- B1 Cu6 Y2 (space group Fm3̄m): r²SCAN enthalpy of formation 0.03 eV atom⁻¹
- In3BN3P (space group P3m1), +2% biaxial strain in the (11-20) plane: AM05 V/N 15.1 A^3/atom
- C15 NbCo₂ (space group Fd3̄m): HSE V/N 12.3 A^3/atom; vs experiment: volume 12.95 Å³/atom (diffraction)
- Bi1 In2 Sb1 Se4 (space group P2/m): SOGGA compression modulus 44 GPa
- Ga1 Mn1 Si1 (space group I4/mmm): RPA@r2SCAN enthalpy of formation -0.20 eV atom⁻¹
- LaAuGa6 (space group P4/mmm), +2% biaxial strain in the (100) plane, other dimensions held: LDA D(E) averaged from about 0.2 eV below to about 0.2 eV above E_F 0.293 states/eV per atom
- Fe1 Nb1 Ru2 (space group I4/mmm): PET-OMat-S (machine-learned potential) V/N 14.8 A^3/atom
- Pt2 S6 W1 (space group C2/m): r2SCAN+rVV10 (remark: without LO-TO splitting) highest optical phonon frequency at Γ 355 cm-1